DFT results

hybrid DFT (HSE06) gives Rb2PtCl2F4 (I4/mmm) a computed electronic band gap of 3.34 eV.
hybrid DFT (HSE06) predicts that K2Pd3S4 (Fddd) has a computed electronic band gap of 2.18 eV.
In the lab, DyNbO4 (C2/c) shows an optical gap of 4.93 eV (from a fit with excitons, not a Tauc plot, at room temperature, by diffuse reflectance, on a powder). r²SCAN0 predicts that M-DyNbO4 (remark: 4f levels left out) has a computed electronic band gap of 6.40 eV.
hybrid DFT (HSE06) gives stronalsite (Na2SrAl4Si4O16) a computed electronic band gap of 6.63 eV.
hybrid DFT (HSE06) predicts that BaLa4Cu4FeO13 (P4/m) has a computed electronic band gap of 0.00 eV.
GW (G0W0 from r²SCAN) gives spinel CdSc2Se4 (start: r²SCAN) a computed electronic band gap of 1.85 eV.
DD-RSH-CAM with spin-orbit coupling predicts that defect chalcopyrite HgGa2Te4 has a computed electronic band gap of 1.43 eV.
DFT (r2SCAN) predicts that orthorhombic Mg1 O11 Ti5 (Pnma) has a computed electronic band gap of 3.05 eV.
HSEsol gives monoclinic B4 Ba7 S13 (C2/c) a computed electronic band gap of 3.32 eV.
DD-r²SCANH with spin-orbit coupling predicts that orthorhombic As3 In5 Se3 (Pmm2) has a computed electronic band gap of 0.96 eV.
G0W0 with spin-orbit coupling gives γ-Ge3N4 (Fd-3m) a computed electronic band gap of 3.57 eV.
In experiments on Y2S3 (P21/m), the band gap is 2.58 eV (monoclinic). hybrid DFT (HSE06) gives delta-Y2S3 a computed electronic band gap of 2.38 eV.